Simulation summary

Task: estimate the hybrid DFT (HSE06) result for the Cu-Li compound Cu4Li3 (space group C2/m).
Answer: density of states within about 0.4 eV of the Fermi energy 0.246 states/eV per atom

Task: estimate the DFT (LDA) result for a sheet of CrSCl (space group P3m1) (3 layers).
Answer: total magnetic moment per atom 1.00 μB/atom

Q: What does TPSSh give for potassium zinc phosphide (KZnP) (space group P-6m2)?
A: The calculated maximum bandgap in the neighbourhood of the Fermi energy is 1.441 eV and the calculated energy gap between occupied and unoccupied states is 1.441 eV.

Q: What does DFT (LDA) give for neutral antisite As on the Al sublattice (site 4 of 7) in Al7P6As (space group R3m) (56-site supercell)?
A: The net spin magnetization integrated over the cell is 0.000 μ_B and the largest atomic spin magnetic moment is 0.000 μ_B.

Q: What does DFT (PBEsol) give for Cs2CuAuI6 (space group I4/mmm)?
A: The C13 is 4.51 GPa, the C33 is 26.80 GPa, the C44 is 3.48 GPa, the ν (Hill average) is 0.298, the aggregate compressional wave velocity VP is 1.981 km s⁻¹ and the polycrystalline shear wave velocity is 1.063 km s⁻¹.

Task: estimate the hybrid DFT (HSE06) result for neutral antisite Zn on the Cu sublattice in Mg-Cu-Zn compound Mg2Cu3Zn (space group P6_3/mmc) (36-site supercell, all Δμ = 0 relative to the elemental phases) (remark: doubtful: it includes the strain energy of another functional's geometry).
Answer: defect formation energy -0.11 eV

In the lab, bulk Rb2TeBr6 (Fm-3m) shows an optical gap of 2.19 eV (optical).
Task: estimate the TASK result for the rubidium hexabromotellurate (1 0 1) surface (space group I4/m) (18.6 Å thick film).
Answer: calculated bandgap 3.00 eV

In the lab, Ti3Cu (P4/mmm) shows a volume of 15.53 Å³/atom (diffraction).
Q: What does DFT (PBEsol) give for the Ti-Cu compound Ti3Cu (space group P4/mmm)?
A: The average volume per atom is 15.2 Å^3/atom.